Calculated properties

1. Ba2AgAl (R3m): GGA-PBEsol average volume per atom 40.0 A^3/atom
2. BaPbTi2O6 (Amm2, No. 38): GGA-PBEsol average volume per atom 12.6 A^3/atom
3. Mg2LaAs2 (P-3m1), +3% biaxial strain in the (0001) plane: PET-MAD-S 1.6 (machine-learned potential) average volume per atom 25.1 A^3/atom
4. Mg2CdZnS4 (P3m1), P3m1 order with 20% unlike pairs: PET-OMAD-S (machine-learned potential) average volume per atom 22.2 A^3/atom
5. SO2 (Aea2), at 1 GPa: r²SCAN+D3(BJ) average volume per atom 15.8 A^3/atom [measured: SO2 (Aea2) at ambient pressure: volume 18.45 Å³/atom (143 K, diffraction)]
6. Nb5Pt2 (I4/mmm, No. 139): rMS-RPBEl average volume per atom 17.2 A^3/atom
7. C10H14O4Pt (P-1, No. 2), under 1.5 GPa: HSE06+D3 average volume per atom 8.5 A^3/atom [measured: C10H14O4Pt (P-1) at ambient pressure: volume 9.54 Å³/atom (200 K, diffraction)]
8. Sc3Pt4Zn2 (C2/m, No. 12): r²SCAN+rVV10 average volume per atom 16.7 A^3/atom
9. FeF2 (I4/mmm): CHGNet 0.3.0 (machine-learned potential) average volume per atom 11.5 A^3/atom [measured: FeF2 (P42/mnm): volume 12.16 Å³/atom (diffraction)]
10. ZrTiIr6 (Fm-3m): r2SCAN meta-GGA average volume per atom 14.9 A^3/atom
11. MoAs2 (molybdenum diarsenide) (Cmc21, No. 36): PET-OMat-S (machine-learned potential) average volume per atom 17.2 A^3/atom [measured: MoAs2 (C2): volume 16.77 Å³/atom (diffraction)]
12. TaV3Pd4 (Pmm2, No. 25): r2SCAN meta-GGA average volume per atom 14.8 A^3/atom
13. TiPt3S3Se5 (P3m1): HSE06+D3(BJ) average volume per atom 19.0 A^3/atom
14. AgCdPS4 (I-4, No. 82): r2SCAN meta-GGA average volume per atom 24.4 A^3/atom
15. LuScCu2O2Se2 (P4mm), at 10 GPa: r2SCAN meta-GGA average volume per atom 14.1 A^3/atom
16. Sr3Ca3HfO8 (C2/m), -1% uniaxial strain along [001]: HSE06 hybrid DFT average volume per atom 15.9 A^3/atom